Calculated properties

* gallium phosphate (GaPO4) in I-4, tetragonal: r²SCAN V/N 15 Å³ per atom [observed: GaPO4 (P3121): volume 12.74 Å³/atom (293 K, diffraction)]